DFT results

r2SCAN run on CsRu8Si6As2 [P4/mmm] finished: magnetic moment per atom = 0.0 Bohr magnetons per atom
r2SCAN run on Bi2Sc6N3S2 [P-3m1, No. 164] finished: heat of formation = -1.7 eV atom⁻¹
r2SCAN run on AuGa [Pnma, No. 62] finished: elastic shear modulus = 28 GPa, Young's modulus (Y) = 77 GPa
r²SCAN+U run on GaMoO3 [C2/m] finished: elastic shear modulus = 57 GPa, Young's modulus (Y) = 153 GPa
r2SCAN run on NaAlSi2O6 jadeite finished: computed Eg = 6.3 eV
HSE06+D3 run on B15PN16 [P-3m1, No. 164] finished: computed Eg = 3.7 eV
r2SCAN run on Sr3AlO4F [I4/mcm, No. 140] finished: volume = 14 Å³/atom
r2SCAN run on ScTiSb [P4/nmm, No. 129] finished: elastic shear modulus = 48 GPa, Young's modulus (Y) = 124 GPa
r2SCAN run on MgRhTl [Cmcm, No. 63] finished: magnetic moment per atom = 0.0 Bohr magnetons per atom
LDA run on Ce4NiSb4 [I-42m, No. 121] finished: largest site-resolved magnetic moment = 0.59 μB, magnetisation μ0M = 0.13 T, abs(P(EF)) = 78 %, FM stabilisation energy against the most favourable competing order = 12 meV per magnetic atom
r2SCAN run on LuSc(BO3)2 [R-3, No. 148] finished: magnetic moment per atom = 0.0 Bohr magnetons per atom
r2SCAN run on RbKHf4Sb4ON [P4/mmm, No. 123] finished: volume = 26 Å³/atom
HSE06 run on Ge2As2Te5 [P-3m1, No. 164] finished: computed Eg = 0.4 eV
PBEsol run on HgHfO3 [Pnma, No. 62] finished: computed Eg^dir = 1.05 eV
r²SCAN+rVV10 run on Mg2Cd2TeSe3 [C2, No. 5] finished: magnetic moment per atom = 0.0 Bohr magnetons per atom
r²SCAN+rVV10 run on Rb2Si4O9 [P-62m, No. 189] finished: computed Eg = 4.0 eV
r2SCAN run on Nb3Sn2B4 [Cmmm, No. 65] finished: magnetic moment per atom = 0.0 Bohr magnetons per atom
r2SCAN run on MoTe [P63/m], no spin finished: computed Eg = 0.1 eV
r2SCAN run on Tl2Ca4Te5 [P-3m1] finished: D_calc = 5.32 g/cm^3, cohesive energy of the solid = 3.65 eV atom⁻¹
r²SCAN+rVV10 run on Cs2Rb2CaIn2As4 [Pccm, No. 49] finished: magnetic moment per atom = 0.0 Bohr magnetons per atom
r²SCAN+rVV10 run on BiCuI4 [P4122, No. 91] finished: D_calc = 5.83 g/cm^3, formation energy with respect to competing phases = 23 meV per atom, cohesive energy of the solid = 2.47 eV atom⁻¹
r2SCAN run on ZrTiRh [Amm2] finished: heat of formation = -0.6 eV atom⁻¹
r2SCAN run on Ni4IrPd3 [P4/mmm, No. 123] finished: elastic shear modulus = 85 GPa, Young's modulus (Y) = 223 GPa
the study of adsorption in BEEF-vdW (on RPBE's structures) run on Ti3S4(11-20) surface [P63/m, No. 176], slab: large finished: standard deviation of the hydrogen adsorption energy over the BEEF-vdW ensemble = 0.12 eV
r2SCAN run on Hf4ReMnIr2(01-18) surface [R-3m, No. 166], no spin finished: work function Φ = 4.5 eV
r2SCAN run on Na2IrN [P3112] finished: heat of formation = -0.2 eV atom⁻¹
r²SCANh run on Ni2Pd5O12 [P2/m, No. 10] finished: computed Eg^dir = 1.54 eV, D_calc = 6.32 g/cm^3, formation energy with respect to competing phases = 83 meV per atom
r²SCAN+U run on KMnO2 [Cmcm, No. 63] finished: K0 = 41 GPa
HSE06 run on Mo2(ClF6)(PF6)F12 [Fm-3m, No. 225] finished: computed Eg = 0.1 eV
HSE06 run on CdCl2 [R-3m] finished: computed Eg^dir = 5.13 eV; vs measured: band gap 6.4 eV (single crystal, near-normal-incidence reflectance)
r2SCAN run on Y2AgGaO5 [P31m, No. 157] finished: K0 = 134 GPa
r²SCAN+rVV10 run on InAlP2 [P41212, No. 92] finished: K0 = 72 GPa